Calculated properties

## BaMgPtGe₂ (space group I4̄m2), (100)-oriented surface, thickness t = 4.4 Å
HSE06 results
theoretical band gap: 0.00 eV

## CaPbTi₂O₆ (space group Amm2), neutral O-site vacancy (site 1 of 4), 30-atom simulation cell, with respect to the elemental phases
LDA results
remark: doubtful: it includes the strain energy of another functional's geometry
defect formation energy: 6.15 eV

## Ag₂₅Ge₂ (space group R3̄m), well-separated dopants
LDA results
remark: doubtful
density of states within about 0.4 eV of the Fermi level: 0.243 states/eV per atom

## Pb5STe4 (space group Immm)
SevenNet-l3i5 (machine-learned potential) results
volume: 33.7 Å³/atom

## Ag₄In₅, slab cut parallel to the (100) plane, ca. 10 Å thick, outermost indium exchanged for tin
HSE06 results
density of states within about 0.2 eV of the Fermi level: 0.326 states/eV per atom

## TaW₂CN₂ (space group P3m1), neutral W-site vacancy (next to 6 N), 24 atoms per supercell
r²SCAN results
density of states within about 0.4 eV of the Fermi level: 0.256 states/eV per atom

## TiTa₅W₆ (space group Immm)
EAM (force field) results
volume: 16.7 Å³/atom

## HfTiIr₄Ga₂ (space group Cmmm)
SOGGA results
density of states within about 0.4 eV of the Fermi level: 0.257 states/eV per atom
highest zone-centre vibration of the computed cell: 290.8 cm⁻¹
energy of mixing from TiIr2Ga and HfIr2Ga in the I4/mmm structure: 8.432 meV/atom

## Mg₄La₂RhAg (space group Amm2), K atom occupying a La lattice site (13-fold site), 1 of 8 replaced
r²SCAN results
substitution energy: 1.47 eV

## Sr₂YS₃ (space group P3̄m1), neutral Xe interstitial defect, 24 atoms per supercell
LDA results
density of states within about 0.4 eV of the Fermi level: 0.255 states/eV per atom

## In₂SnO₅ (space group Cmcm)
r²SCAN results
theoretical smallest direct gap: 2.070 eV

## Ca2BiSb (space group R3m), (11-20) surface, 7.3 Å film
r²SCAN results
electron affinity: 3.77 eV

## ordered Si₀.₅Sn₀.₅ (space group C2), (100)-oriented surface, 3.8 Å film with H-terminated surfaces
HSE06 results
ionization energy: 6.24 eV

## AgIn₂Ga₉ (space group P4/mmm), neutral In-site vacancy, 24 atoms per supercell
r2SCAN-L results
density of states within about 0.4 eV of the Fermi level: 0.411 states/eV per atom

## TbIrSi3 (space group I4mm), Ni substituting for Ir, 1 in 5
MACE-MPA-0 (machine-learned potential) results
substitution energy: 0.72 eV

## Mn₃GeC (space group I4/mcm)
PBEsol results
remark: doubtful
lattice constant a: 5.188 Å
lattice constant c: 7.898 Å
lab value: a = 5.38, c = 8.068 Å (diffraction)

## columbite titanium(IV) oxide, Ir atom occupying a Ti lattice site, 1 of 8 replaced
HSE06 results
remark: doubtful: it includes the strain energy of another functional's geometry
substitution energy: 7.92 eV

## Zr3NbN3 (space group Cmcm), (110) surface, 12.6 Å film
r²SCAN results
work function: 3.16 eV

## YCu₂As₂ (space group P3̄m1), (112̄0)-oriented surface, thickness t = 6.0 Å
PET-OMat-S (machine-learned potential) results
surface energy: 0.86 J/m2

## La₄Sn₃ (space group I4̄3d), neutral Sn-site vacancy, 28 atoms per supercell
PBEsol results
density of states within about 0.4 eV of the Fermi level: 0.875 states/eV per atom

## NiSbAs (space group Pmn21), neutral Ni-on-As antisite, 24-atom cell, from the pure elements
PBEsol results
defect formation energy: 1.58 eV

## Co₂Ni₈Zn (space group C2/m), (100)-oriented surface, thickness t = 6.1 Å
r²SCAN results
work function: 4.41 eV

## Sc₄ZnC₂Bi (space group P6̄m2), (112̄0)-oriented surface, thickness t = 6.7 Å
HSE06 results
work function: 2.97 eV

## Y₂AuCu₄Ga₃ (space group P4̄m2), neutral Cu-site vacancy (site 1 of 3), 30-atom simulation cell, with respect to the elemental phases
PET-MAD-S 1.6 (machine-learned potential) results
defect formation energy: 0.80 eV

## Sc₄Zn₃Si (space group R3̄m), neutral antisite Sc on the Zn sublattice (next to 8 Sc, 3 Si and 3 Zn), 32 atoms per supercell
optB88-vdW results
density of states within about 0.4 eV of the Fermi level: 0.861 states/eV per atom

## BaCuMnSe3 (space group Cmcm)
MACE-MPA-0 (machine-learned potential) results
remark: without LO-TO splitting
top optical phonon: 193 cm-1

## ZrAu₃ (space group Pmmn)
MACE-MPA-0 (machine-learned potential) results
volume: 18.6 Å³/atom

## Hf₂VZn (space group P4/mmm), (110)-oriented surface, thickness t = 6.9 Å
r²SCAN results
density of states within about 0.2 eV of the Fermi level: 0.789 states/eV per atom
spin polarisation near the Fermi level: -29.81 %
largest spin moment on one atom: 2.486 μB

## half-Heusler LuPtSb (space group F4̄3m)
HSE06 results
remark: doubtful: it includes the strain energy of another functional's geometry
energy of formation: -1.40 eV/atom

## Rh₈Co (space group I4/mmm), (001)-oriented surface, thickness t = 3.7 Å
r²SCAN results
remark: not the ground state
density of states within about 0.2 eV of the Fermi level: 1.311 states/eV per atom
spin polarisation near the Fermi level: -15.80 %
largest spin moment on one atom: 2.244 μB

## V₈Cr₃W (space group C2/m)
PBEsol results
volume: 12.7 Å³/atom

## Cu₂FeSiSe₄ (space group Fmm2), Sb atom occupying a Si lattice site, 1 of 4 replaced
HSE06 results
remark: doubtful: the moment doesn't fit the electron count, so bands are partly filled on this k-mesh
theoretical widest gap near the Fermi level: 0.270 eV
theoretical gap between filled and empty levels: 0.000 eV
net spin moment of the cell: 0.500 μB
largest spin moment on one atom: 3.476 μB